Calculated properties

Zr₂CoNiSb₂ (I4̄2d) was studied in DFT (r2SCAN), where its lattice constant a equals 6.091 Å, its cell parameter along the c axis equals 12.18 Å, its density equals 7.994 g/cm³, its avg. NN distance rNN equals 2.627 Å and its minimum nearest-neighbour distance equals 2.619 Å. Within DFT-LDA, Y_Mg in β-NaFeO2-type magnesium silicon nitride (1/8 substitution) (remark: doubtful: it includes the strain energy of another functional's geometry) is found to have a substitution energy of 1.81 eV. Within hybrid DFT (HSE06), the (100) surface of Pd4Au3Al (I4/mmm) (8.2 Å film) (remark: doubtful) is found to have a DOS within ~0.2 eV of EF of 0.151 states/eV per atom. Pb_Ge (site 2 of 13) in ordered Ge₆.₅Si₀.₅C (P1) (1/26 substitution) was studied in DFT-LDA (remark: doubtful: it includes the strain energy of another functional's geometry), where its substitution energy equals 0.40 eV. Within DFT (r2SCAN), SrSeV₂O₈ (C2/m) (remark: doubtful: two programs disagree under PBEsol) is found to have an extinction coefficient at 589 nm of 0.000 and an extinction coefficient at 193 nm of 1.275. Within hybrid DFT (HSE06), Ta_Nb (5-fold site) in Ba₂Nb₅O₉ (P4/mmm) (1/10 substitution) is found to have a DOS within ~0.4 eV of EF of 0.118 states/eV per atom. CaAg₄P₂(001) (P4₂/mnm) (d_slab = 8.2 Å) was studied in DFT (PBEsol) (remark: doubtful), where its E_vac − EF equals 4.73 eV. P_As× (site 1 of 3) in ordered GaP₀.₁₂₅As₀.₈₇₅ (Fmm2) (pure-element reservoirs, 32-atom supercell) was studied in rSCAN (remark: doubtful: it includes the strain energy of another functional's geometry), where its E_f equals -0.08 eV. V_S× (next to 1 Pb and 2 Sn) in PbSnSSe (Pm) (pure-element reservoirs, 32-atom supercell) was studied in PET-OMat-S (machine-learned potential) (remark: doubtful: it includes the strain energy of another functional's geometry), where its E_f equals 1.95 eV. Within DFT (PBEsol), BiScO3 (R3c) is found to have a volume per atom of 13.5 Å³ per atom. In experiments on BiScO3 (C2), the volume is 13.73 Å³/atom (diffraction). Within rev-vdW-DF2, HfZrTiS₄Se₂ (Cm) is found to have a formation enthalpy of -1.50 eV per atom. V_Ti× (site 3 of 3) in Ti₄Ni₂P₃ (Amm2) (pure-element reservoirs, 36-atom supercell) was studied in hybrid DFT (HSE06) (remark: doubtful: it includes the strain energy of another functional's geometry), where its E_f equals 3.00 eV. A 2D slab of NbPtS₂Se₂ (Pm) (2-layer slab) was studied in r2SCAN+D3(BJ)+SOC (remark: doubtful), where its E_vac − EF equals 5.15 eV. Within DFT (r2SCAN), ordered ScAs₀.₅Sb₀.₅(110) (P4/mmm) (d_slab = 16.9 Å) is found to have a γ_surf of 0.57 J m-2. A film, in (100) orientation, of SrS₃ (strontium trisulfide) (around 13 angstroms thick, outermost sulfur swapped out for tellurium) was studied in sX-LDA, where its IP equals 5.66 eV. Within HLE16, Pb_Al in Ca₄Al₆O₁₃ (tetracalcium trialuminate) (I4̄3m) (1/12 substitution) is found to have a net spin magnetisation per cell of 0.999 μB and a largest atomic spin magnetic moment of 0.209 μB.